Calculated properties

Task: estimate the r2SCAN+rVV10 result for monoclinic Ge2 Sb1 Sc3 Te8 [Cm, no. 8] (remark: without LO-TO splitting).
Answer: highest zone-center phonon frequency 233 cm-1

Task: estimate the HSEsol result for CsHgScSe3 [P3m1] (remark: without LO-TO splitting).
Answer: highest zone-center phonon frequency 271 cm-1

Task: estimate the r2SCAN result for rhombohedral B3 Lu1 O6 [R3c, no. 161] (remark: without LO-TO splitting).
Answer: highest zone-center phonon frequency 1454 cm-1

Task: estimate the HSE06 result for BaZnBe2(BO3)2F2 [P-3] (remark: without LO-TO splitting).
Answer: highest zone-center phonon frequency 1276 cm-1

Q: What does r2SCAN give for orthorhombic Hf1 O4 Sr2 [Pbca, no. 61] (remark: without LO-TO splitting)?
A: The highest zone-center phonon frequency is 815 cm-1.

Q: What does r2SCANh give for monoclinic O7 Pb1 Ti3 [P21/m, no. 11] (remark: without LO-TO splitting)?
A: The highest zone-center phonon frequency is 842 cm-1.

Q: What does HSEsol give for monoclinic B2 O9 Sb4 [P21, no. 4] (remark: without LO-TO splitting)?
A: The highest zone-center phonon frequency is 1443 cm-1.

Q: What does r2SCAN+U give for columbite-type NiNb2O6 (remark: without LO-TO splitting)?
A: The highest zone-center phonon frequency is 878 cm-1.
As measured, it has a highest zone-centre phonon of 882 cm⁻¹ (columbite, orthorhombic, powder, 300 K, micro-Raman).

Task: estimate the PBEsol+U result for Ruddlesden-Popper Ca2MnO4 [I41/acd, no. 142] (remark: without LO-TO splitting).
Answer: highest zone-center phonon frequency 810 cm-1

Q: What does r2SCAN give for monoclinic Ag1 O3 Te1 [P21/m, no. 11] (remark: without LO-TO splitting)?
A: The highest zone-center phonon frequency is 769 cm-1.

Task: estimate the r2SCAN result for Pb3In2S6 [C2/m] (remark: without LO-TO splitting).
Answer: highest zone-center phonon frequency 282 cm-1

Q: What does r2SCAN give for LiAlO2 [Ia-3d] (remark: without LO-TO splitting)?
A: The highest zone-center phonon frequency is 939 cm-1.